Simulation summary

Os4B5 (space group #194), ion: H, by: interstitial, directions: 1 | a learned potential (on structures that it relaxed and DFT didn't) | MLFF-predicted migration energy E_m of H_i along the easiest route 0.83 eV
TmNi2In (space group #51) | r2SCAN meta-GGA | crystal density 9.73 g cm⁻³ | formation energy ΔE_cp relative to the most competing phases -7 meV atom⁻¹ | total density of states (TDOS) at E_F 0.66 per eV per atom
CdTe with 50% ZnTe, doped with 10^18.2 cm⁻³ As, grown at 700 °C with anion share 0.1 | r2SCAN | log10 of the free hole concentration p in cm⁻³ 18.04 | acceptor ionization energy 0.0482 eV | compensating charge density (log10 of the value in cm⁻³) 13.03 | chemical potential excess over saturation -0.655 eV
Pd6Tl2H (space group #225) | r2SCAN meta-GGA | E_f -0.25 eV atom⁻¹
K2Cu11S7 (space group C2) | r2SCAN meta-GGA | atomic volume 17.2 Å^3/atom
Zn2ThGe4O12 (space group #125) | r2SCAN meta-GGA | crystal density 5.97 g cm⁻³ | formation energy ΔE_cp relative to the most competing phases 34 meV atom⁻¹ | cohesive energy of the solid 5.22 eV atom⁻¹
Sr2NiNbO6 (space group #148) | r2SCAN meta-GGA | E_f -2.68 eV atom⁻¹
Si: the Si(001) surface with 1 O, 1 Si and 1 H added, structure 2b08fc | r2SCAN meta-GGA | energy relative to the starting structure -2.20 eV
Rb2UO4 (rubidium monouranate) (space group #139) | r2SCAN meta-GGA | total magnetic moment per atom 0.00 μ_B/atom
FeOCl (space group Pmmn) | r2SCAN+U+rVV10 | crystal density 3.62 g cm⁻³ | formation energy ΔE_cp relative to the most competing phases 1 meV atom⁻¹; vs lab value: density 3.606 g/cm³ (single crystal, X-ray density)
MoC/HfO2/SiO2 (t_HfO2 = 2.2 nm, t_SiO2 = 0.5 nm, 1 C + 2 N in the O plane) | DFT (PBE) | interface separation work (W_sep) 6.89 J m-2
CrZr6I12 (space group #148) | HSE06 hybrid DFT | calculated minimum direct energy gap 1.62 eV
LaMg2PdSi (space group #139) | r2SCAN meta-GGA | calculated E_g 0.00 eV
YPt6B2 (space group #166) | r2SCAN meta-GGA | calculated E_g 0.00 eV
Ca4ZnO5 (space group #87) | a learned potential, which relaxed it where DFT didn't | volume after relaxation with a machine-learning potential only 12.88 Å^3/atom | ΔE_f (MLIP-only relaxation) -2.932 eV atom⁻¹ | energy above hull after MLIP-only relaxation 65 meV atom⁻¹
Mg2Ir5B2As (space group P4/mbm), temperature: 1600 | PET-MAD, by classical dynamics | average coefficient of linear thermal expansion between 300 K and 1600 K from MD simulations using a universal machine-learning potential 13.6 10⁻⁶/K
ordered GaSb0.5P0.5 (space group #122), gap: HSE06, wavelength: 589, thickness: 500 | r2SCAN+rVV10 with independent particles and HSE06's gap | spread of the absorption onset energy E_onset between polarisations 0.10 eV | α at λ = 589 nm 2.64 per μm | theoretical maximum solar cell efficiency for a film 500 nm thick 22.6 % | high-frequency dielectric constant ε_∞ in the independent-particle approximation 11.29
NbSe2Br2 (space group #2) | r2SCAN+rVV10 | atomic volume 26.1 Å^3/atom; vs lab value: volume 26.08 Å³/atom (diffraction)
delafossite YCuO2 (space group #166) | r2SCAN meta-GGA | crystal density 5.00 g cm⁻³ | formation energy ΔE_cp relative to the most competing phases 19 meV atom⁻¹ | cohesive energy of the solid 6.02 eV atom⁻¹
PaReO6 (space group #227), (1 0 1) surface plane | r2SCAN meta-GGA | ionization energy 7.55 eV
PbZn2TiO6 (space group #146) | r2SCAN+rVV10 | E_f -1.96 eV atom⁻¹
HfO2: polar orthorhombic HfO2 with 2 La and 2 H added, and 2 Hf and 1 O removed, in charge state −2, structure aad345 | r2SCAN meta-GGA | energy relative to the starting structure -0.76 eV
Cs2Pd7Sb2 (space group #150), (0001) surface plane | r2SCAN+rVV10 | surface formation energy 0.13 J m-2
defect chalcopyrite cadmium gallium telluride (space group #82) | HSE06 hybrid DFT | calculated minimum direct energy gap 2.01 eV
PaC (space group Pmmm) | r2SCAN+rVV10 | total magnetic moment per atom 0.00 μ_B/atom
β-MgPd3 (space group #221) | BEEF-vdW | E_f -0.47 eV atom⁻¹
Li7Pd4H6 (space group #139), spin-unpolarized | r2SCAN meta-GGA | crystal density 4.67 g cm⁻³ | cohesive energy of the solid 2.88 eV atom⁻¹ | total density of states (TDOS) at E_F 0.12 per eV per atom
HfO2:Sn (2 nm, uncomplexed Sn) on SiO2 (1.3 nm) | r2SCAN (Freysoldt) | BE 0.000 eV | log₁₀(ΔV_th/mV) -0.710 | log₁₀ of the gate current density J_g in A/cm² -2.92 | log10 of the random telegraph noise in µV 1.92
Be-doped CuGaS2 (10^19.6 cm⁻³) grown at 825 °C with an anion share of 1 and a Cu share of 1 | r2SCAN | compensating charge density (log10 of the value in cm⁻³) 16.76 | chemical potential excess over saturation -0.369 eV
LiB2PS2 (space group I-4m2) | r2SCAN+rVV10 | calculated minimum direct energy gap 1.28 eV
SrYAsS (space group #160), (10-17) surface plane | r2SCAN meta-GGA | surface formation energy 0.80 J m-2
CoRhO2(OH)2 (space group #12) | r2SCAN+rVV10 | calculated E_g 1.24 eV